Calculated properties

With DFT-PBEsol, we obtain for an atomically thin sheet of GaInS2 in R3m, no. 160 (3 layers) a hole conductivity effective mass (directional harmonic mean) of 3.659 m_0.

Calculations on Hg2K in Imma, no. 74 with r²SCAN+D3(BJ) yield a density of states within about 0.2 eV of the Fermi energy of 0.504 states/eV per atom.

With DFT-PBE, we obtain for a (11-20)-oriented ZnHgO2 surface in P3m1, no. 156 (6.8 Å film) an ionisation energy of 6.18 eV.

With SevenNet-0 (machine-learned potential), we obtain for SnGeSi6O16 in C2, no. 5 a bulk modulus B of 14 GPa.

Calculations on a cobalt substitutional on copper (site 1 of 3) in Cu2TiZr in Cm, no. 8 (1 in 12) with DFT-PBEsol yield a substitution energy E_sub of -0.53 eV.

With DFT-r2SCAN, we obtain for a (110)-oriented FeMnV2 surface in P4/mmm, no. 123 (6.0 Å film) (remark: doubtful) a surface energy γ of 2.34 J m⁻².

Calculations on the (11-20) surface of LaYO3 in P3m1 (3.8 Å film) with HSE06@PBE yield an electron affinity of 1.24 eV.

With DFT (LDA), we obtain for a germanium substitutional on gallium in Ga2CaAs2 in R-3m, no. 166 (1 in 14) (remark: doubtful) a total magnetization of the cell of 0.141 μ_B and a maximum site-projected spin moment of 0.016 μ_B.

Calculations on a (110)-oriented TaTiC2 surface in P4/mmm, no. 123 (4.4 Å film) with DFT-r2SCAN yield a density of states within about 0.2 eV of the Fermi energy of 0.329 states/eV per atom.

Calculations on SnZn2Mg2Ge3O12 in R3, no. 146 with DFT-PBEsol yield an effective mass of electrons of 0.25 m_0.

Experiment gives InSe (layered, R3m) an electron affinity of 4.45 eV (few layers). With PBE+D3(BJ), we obtain for a sheet of monoclinic InSe in C2/m (1 layer) an electron affinity of 3.71 eV.

Calculations on a (001)-oriented FeCo surface in P2/c, no. 13 (5.7 Å film) with DFT-PBEsol yield a work function φ of 4.51 eV.

With DFT-PBE, we obtain for Se substituting for P in Li2Fe2PAs in P4mm (1 in 4) a density of states within about 0.4 eV of the Fermi energy of 0.538 states/eV per atom, a total magnetization of the cell of 0.017 μ_B, a maximum site-projected spin moment of 0.003 μ_B and an electron spin polarization in an energy window around EF of -2.83 %.

In experiments on Ni (Fm-3m), the volume is 10.94 Å³/atom (diffraction). With SevenNet-0 (machine-learned potential), we obtain for Ni in Fm-3m, no. 225 an atomic volume of 10.8 Å3/atom.

With DFT-PBE, we obtain for a neutral missing tungsten atom (site 1 of 3) in W3TaGeSi7 in Cm, no. 8 (36-atom cell, from the pure elements) a formation enthalpy of 3.37 eV.

With PET-MAD-S 1.6 (machine-learned potential), we obtain for TiNbGe4 in F222 a ΔHf of -0.37 eV per atom.